How well do first-principles methods describe C4H18Cl3GdN6O8 (C2/c)?

Volume. Calculations give 10.31 Å³/atom with r2SCAN+rVV10. Measurements give 10.83 Å³/atom (293 K, diffraction).